Nb$_{3}$N$_{5}$ [Cmcm] was studied in PBE0@PBE, where its computed band gap equals 2.62 eV.

Within HSE06@PBE, the (010) face of ordered Na$_{0.5}$Li$_{0.5}$SbSe$_{2}$ [Cm] (film thickness 5.7 Å) is found to have a computed band gap of 1.06 eV.

In experiments on bulk GaAs (F-43m), the band gap is 1.4 eV (300 K). Within HSE06@PBE, the (110) face of zincblende GaAs [F$\bar{4}$3m] (film thickness 16.3 Å) is found to have a computed band gap of 1.29 eV.

When TlGaS2 (monoclinic layered, C2/c) is measured, the band gap is 2.46 eV (300 K). Within HSE06@PBE, TlGaS2 [P3m1] is found to have a computed band gap of 0.96 eV.

As measured, Mg0.5Zn0.5O (alloy) has a band gap of 4.5 eV (film, metastable solid solution). MgZnO2 [R-3m] was studied in PBE0@PBE, where its computed band gap equals 5.18 eV.

As measured, bulk Pd (Fm-3m) has a band gap of 0 eV (a metal, no gap). Within GGA-PBEsol, the (0001) face of hexagonal close-packed Pd (film thickness 4.6 Å) is found to have a computed band gap of 0.00 eV.

Within PBE0@PBE, the (110) surface of HfZrO4 [I41/a] (3.6 Å film) is found to have a computed band gap of 6.30 eV.

As measured, SnSSe (alloy, P-3m1) has a band gap of 1.59 eV (nanostructure, diffuse reflectance). Within PBE+D3(BJ), a sheet of Janus SnSSe [P3m1] (2 layers) is found to have a computed band gap of 0.80 eV.